* CuScS₂ (R3̄m): r2SCAN mean atomic volume 21.7 Å³/atom; vs measured: CuScS2 (P3m1): volume 18.40 Å³/atom (diffraction)
* Mg3ZnTe (R3m): r2SCAN+rVV10 mean atomic volume 23.2 Å³/atom
* Ga₂O₃ (R3m): r2SCAN+rVV10 mean atomic volume 11.0 Å³/atom; vs measured: Ga2O3 (C2/m): volume 10.44 Å³/atom (273 K, diffraction)
* monoclinic Cd(OH)₂: r2SCAN+D4 mean atomic volume 9.9 Å³/atom; vs measured: volume 9.85 Å³/atom (diffraction)
* ZnP₂ (Pna2₁): r2SCANh mean atomic volume 19.7 Å³/atom; vs measured: ZnP2 (P41212): volume 19.99 Å³/atom (diffraction)
* Pt₃HgZn₂ (P4/mmm): r2SCAN mean atomic volume 15.3 Å³/atom
* Pb₂SBr₂ (P3̄m1): r2SCAN+rVV10 mean atomic volume 31.3 Å³/atom
* SbOF (P212121): r2SCAN+rVV10 mean atomic volume 16.2 Å³/atom; vs measured: SbOF (Pnma): volume 16.62 Å³/atom (diffraction)
* Hf₂BN (R3̄m): r2SCAN mean atomic volume 12.4 Å³/atom
* PtTlPb (F4̄3m): r2SCAN mean atomic volume 25.1 Å³/atom
* Na₂CO₃ (C2/c): r2SCAN mean atomic volume 11.2 Å³/atom; vs measured: Na2CO3 (C2/m): volume 11.52 Å³/atom (diffraction)
* Tl3YF6 (Fm-3m): HSE06 mean atomic volume 22.3 Å³/atom
* ScSeCl (Pmmn): r2SCAN+D4 mean atomic volume 24.9 Å³/atom
* Nb2GaC MAX phase (P63/mmc): r2SCAN mean atomic volume 14.4 Å³/atom
* NaLi₂NbS₄ (I4̄2m): r2SCAN mean atomic volume 23.4 Å³/atom
* K2Al2Sb2O7 (P-3m1): HSE06 mean atomic volume 17.4 Å³/atom; vs measured: volume 17.00 Å³/atom (293 K, diffraction)
* Be2BN (P-3m1): r2SCAN mean atomic volume 6.8 Å³/atom
* K7Se (P4/nmm), no spin: r2SCAN mean atomic volume 62.2 Å³/atom
* UV2O8 (C2/m): r2SCAN+rVV10 mean atomic volume 12.7 Å³/atom; vs measured: UV2O8 (Pnma): volume 15.90 Å³/atom (diffraction)
* YTaC₂ (R3̄m): r2SCAN mean atomic volume 13.2 Å³/atom
* YZr₂H₃ (P4/nmm): r2SCAN mean atomic volume 14.0 Å³/atom
* Na₃TmTl₄ (I4̄m2): r2SCAN mean atomic volume 25.7 Å³/atom
* Ag₂PdO₂ (Immm): r2SCAN mean atomic volume 13.7 Å³/atom; vs measured: volume 13.56 Å³/atom (diffraction)
* BaPd₂Si (Pmmn): r2SCAN mean atomic volume 22.9 Å³/atom
* Th₆PtAu₂ (P6̄2m): r2SCAN mean atomic volume 27.5 Å³/atom
* TiTeS (P-3m1): vdW-DF3-opt2 mean atomic volume 22.1 Å³/atom
* Cs₂Te₅ (C2/m): r2SCAN+rVV10 mean atomic volume 41.6 Å³/atom
* alpha-GeS (Pnma): PBEsol mean atomic volume 19.6 Å³/atom; vs measured: volume 20.48 Å³/atom (diffraction)
* CaCuZnP2 (P2/m): r2SCAN+rVV10 mean atomic volume 17.9 Å³/atom
* NbSbO₄ (P1̄): r2SCAN mean atomic volume 14.3 Å³/atom; vs measured: NbSbO4 (Pna21): volume 13.47 Å³/atom (diffraction)
* La₃Ge₃Br₂ (C2/m): r2SCAN+rVV10 mean atomic volume 27.2 Å³/atom; vs measured: volume 27.17 Å³/atom (diffraction)
* SrBi (Pm3̄m): LDA mean atomic volume 32.6 Å³/atom